Computed values

Compound; Space group; System; lab value; Theory; Theoretical VBM–CBM gap [eV]
CsRb3Sr2Ca2As4; Fmm2; at 1.5 GPa; -; HSE; 1.9
lead cadmium tin sulfide (Pb2CdSn3S6); C2/m, monoclinic; -; -; HSE; 0.9
Sn3TeS3Se2; P3m1; -; -; HSEsol; 0.0
In2AsAlSb4; Pm, monoclinic; -; -; r2SCAN+SOC; 0.0
intermetallic PdMgSn; F-43m, cubic; -; -; HSE; 0.0
LuTaS4; C2/c; +0.5% uniaxial strain along [001]; -; GGA-PBEsol; 0.2
intermetallic AuAg3; Pmm2, orthorhombic; -; -; r²SCAN; 0.0
strontium calcium gallium arsenide (Sr3Ca3Ga4As8); C2, monoclinic; -; -; PBEsol+D3; 0.6
indium vanadium oxide (InVO4); Cmcm, orthorhombic; under biaxial strain of +1.5% in the (100) plane; -; HSE; 4.7
intermetallic Sc3Pd2Ni; P4/mmm, tetragonal; -3% [110] uniaxial strain; -; HSE; 0.0
HfCaGeO5; C2/c, monoclinic; under biaxial strain of +2% in the (001) plane; -; RS-DDH+SOC; 6.5
scandium indium sulfide (ScInS2); P63/mmc, hexagonal; under biaxial strain of -1.5% in the (0001) plane; -; r²SCAN; 0.7
potassium indium selenide (KInSe2); I-4m2, tetragonal; in the KInS2 lattice; KInSe2 (C2/c): band gap 2.71 eV (film, UV/visible spectroscopy); HSE; 2.2
Ga6P3SbAs2; Cm, monoclinic; -; -; LDA; 0.2
barium strontium tungsten oxide (Ba2SrW2O9); R-3m, rhombohedral; [1-100]–[0001] shear strain: +3.38%; -; HSE; 4.1
cotunnite HfO2; -; -; HfO2 (phase not stated): band gap 5.8 eV (approximate); HSE; 5.0
In7AlAs8; F-43m; -; -; GW (G0W0@r2SCAN); 0.6
Ga2NAs; R3m, rhombohedral; P = 6 GPa; -; r²SCAN; 0.0
tetragonal WBaO4; -; under biaxial strain of -1% in the (001) plane; -; DSH; 8.1
HgBe3S3Te; R3m; -; -; GGA-PBEsol; 0.0
LaGe2TaO8; I-4, tetragonal; -; -; LDA; 3.1
magnesium aluminum indium selenide (Mg2Al3InSe8); R-3m, rhombohedral; -; -; r²SCAN; 1.6
indium gallium aluminum antimonide (InGaAl3Sb5); R3m, rhombohedral; -; -; r²SCAN; 0.5
strontium oxide (SrO); P63/mmc, hexagonal; -; SrO (phase not stated): band gap 5.7 eV (indirect, approximate); EV93; 3.3
potassium silver chloride (KAgCl2); R-3m, rhombohedral; in the KAuCl2 lattice; -; mTASK; 5.9
MgZn2SSe2; Cmc21; -; -; DD-r2SCANH; 3.7
intermetallic La4Sc; R-3m, rhombohedral; P = 1.5 GPa; -; HSE; 0.0
fluorite CaF2; -; -1.5% [110] uniaxial strain; unstrained CaF2 (Fm-3m): band gap 12.0 eV (approximate value); CAM-B3LYP; 12.6
Ni5SiP; P4/mmm, tetragonal; -; -; HSEsol; 0.0
Ti2Co; I4/mcm; -; Ti2Co (Fd-3m): band gap 0 eV (a metal, no gap); HSEsol; 0.0
barium strontium vanadium oxide (Ba2SrV2O8); R-3m, rhombohedral; -; -; GGA-PBEsol; 3.7
AlB4P3As2; R3m, rhombohedral; -; -; HSE; 0.9